Compound & Symmetry & Case & Functional & Remark & Result & lab value \\
\hline
Mg2Zn2SeTe3 & Pmm2 & [001], [010] shear strain component = +1.8% & PBE0@PBE & - & calculated VBM–CBM gap 2.73 eV & - \\
PdNi2 & P-3m1 & - & EAM (force field) & - & lowest Γ-point phonon frequency excluding acoustic modes (imaginary reported as negative) 83.96 cm⁻¹ & - \\
CsCrS2 & R-3m & - & PW91+U & - & net magnetization 0.75 μB per atom & - \\
HfZrNi2Al2 & P-62m & - & GGA-PBEsol & - & lattice constant a 6.831 Å; c lattice constant 6.876 Å; ρ 7.907 g/cc; average nearest-neighbor distance 2.553 Å & - \\
Al4As3Sb & R3m & - & GGA-PBE & - & lattice constant a 4.141 Å; c lattice constant 40.64 Å; ρ 3.751 g/cc; average nearest-neighbor distance 2.505 Å; shortest bond length from Sb to its first coordination sphere 2.609 Å; maximum first-shell Sb–neighbour separation r_max 2.682 Å & - \\
NaW7 & P-4m2 & +3% biaxial strain parallel to (110) & PET-OMAD-S (machine-learned potential) & - & volume per atom 16.5 Å^3/atom & - \\
CoPt3Ge4 & Pm & - & MACE-MPA-0 (machine-learned potential) & - & volume per atom 15.9 Å^3/atom & - \\
tetragonal lead titanate & P4mm & - & B3PW91 & - & calculated VBM–CBM gap 3.06 eV & - \\
Mg5Hg2SeTe6 & Imm2 & - & r²SCAN & - & formation energy -0.85 eV/atom & - \\
51R-silicon carbide & - & - & PET-OMat-S (machine-learned potential) & - & volume per atom 10.5 Å^3/atom & volume 10.34 Å³/atom (51-layer polytype, diffraction) \\
CuCo2AlO4 & C2/m & - & GGA-PBE & - & shortest bond length from Al to its first coordination sphere 1.870 Å; maximum first-shell Al–neighbour separation r_max 1.870 Å & - \\
TiTaW2 & Pmmm & - & LAK & - & density of electronic states g(E) within roughly 0.2 eV on either side of the Fermi level 1.080 states/eV per atom; average v_F 4.959 10⁵ m/s & - \\
rock salt niobium carbide & Fm-3m & - & optB88-vdW & - & volume per atom 11.4 Å^3/atom & volume 11.16 Å³/atom (diffraction) \\
Cu2GaAlO4 & P-3m1 & -3% biaxial strain parallel to (0001) & r²SCAN & - & calculated VBM–CBM gap 1.76 eV & unstrained CuAl0.5Ga0.5O2 (alloy, R-3m): band gap 2.84 eV (optical absorption) \\
Pb2ZrNbO6 & P4/mmm & - & SevenNet-l3i5 (machine-learned potential) & - & Hill shear modulus 57.91 GPa; VRH-averaged elastic modulus E 154.2 GPa; elastic stiffness c11 226.4 GPa; elastic stiffness c12 146.0 GPa; elastic stiffness c13 86.04 GPa; elastic stiffness c33 280.1 GPa & - \\
TaVMoO8 & Cm & -3% biaxial strain parallel to (100) & r²SCAN & - & electron band mass 1.27 m_0 & - \\
PbSnSeTe & R3m & -2.4% biaxial strain parallel to (0001) & LDA & - & volume per atom 28.1 Å^3/atom & - \\
SrZr3O6 & P4/mmm & - & r²SCAN+rVV10 & - & DOS at the Fermi level 0.557 states/eV per atom & - \\
HfTaSSe3 & - & sheet, -1.6% in-plane biaxial strain & GGA-PBEsol & doubtful & E_vac − E_F 4.97 eV & - \\
PbZn5Se6 & P3m1 & - & MACE-MPA-0 (machine-learned potential) & - & volume per atom 26.0 Å^3/atom & - \\
KCdCO3F & P-6m2 & - & B3LYP & - & calculated VBM–CBM gap 3.83 eV & optical gap 5.11 eV (powder, diffuse reflectance) \\
MoCoSi4 & R-3m & under 10 GPa & GGA-PBEsol & - & density of electronic states g(E) within roughly 0.2 eV on either side of the Fermi level 0.388 states/eV per atom & - \\
Ta3NbO10 & Pmm2 & (001) in-plane biaxial strain of +1.5%, no out-of-plane cell relaxation & PET-MAD-S 1.6 (machine-learned potential) & - & strain energy E_s 7.505 meV/atom; average of the two in-plane principal stresses (tension taken as positive) 6.275 GPa & - \\
TaCu2Al & P4mm & - & GGA-PBEsol & - & volume per atom 13.7 Å^3/atom & - \\